## Ag3AuS2 (space group Ibam, no. 72)
DFT-HSE06 results
remark: doubtful: the step to a band edge, which was taken from another method's bands, may not hold here
calculated minimum vertical band gap: 0.933 eV

## Ba2ZrTiO6 (space group P4/mmm)
DFT-PBE results
remark: doubtful
electron band mass: 0.67 m₀

## KLaSiS4 (space group P21/m), +2.4% biaxial strain in the (001) plane
vdW-DF-C09 results
remark: doubtful
hole effective mass mh* harmonically averaged over directions: 0.691 m₀

## Sn2PtS2Se4, nanosheet, biaxial strain ε∥ = +0.8%
DFT-PBE results
calculated E_gap: 1.11 eV

## MnTiO3-II
DFT-PBE results
maximum local spin moment: 4.173 Bohr magnetons
experimental value: ordered moment 3.9 μB (for Mn, 2 K, neutron diffraction)

## La2ScAlO6 (space group P4/mmm, no. 123)
DFT-PBEsol results
calculated minimum vertical band gap: 2.853 eV

## Cs2NaInF6 (space group Fm-3m, no. 225)
CHGNet 0.3.0 (machine-learned potential) results
average volume per atom: 18.6 A^3/atom
experimental value: volume 17.65 Å³/atom (diffraction)

## Mn5FeSn2 (space group Amm2, no. 38)
DFT (LDA) results
DOS within ~0.2 eV of EF: 1.116 states/eV per atom
spin polarization P close to the Fermi level: -45.73 %
maximum local spin moment: 2.935 Bohr magnetons

## VCrB7C (space group Pm, no. 6), +0.75% equibiaxial strain in (001)
DFT-r2SCAN results
calculated E_gap: 0.00 eV

## Ga2AlSb3 (space group P3m1)
DFT-PBE results
C44: 25.36 GPa
VRH Poisson's ratio: 0.242
calculated Vickers hardness (empirical relation): 4.283 GPa
polycrystalline P-wave velocity: 4.132 km s⁻¹
S-wave velocity of the polycrystalline material: 2.409 km s⁻¹
θD from elastic constants: 255.7 K

## ScCu2GaO4 (space group C2/m, no. 12)
DFT-PBEsol results
remark: without LO-TO splitting
ω_max(Γ): 692 cm-1

## MnNi7O12 (space group Im-3, no. 204)
DFT-r2SCAN results
maximum local spin moment: 4.600 Bohr magnetons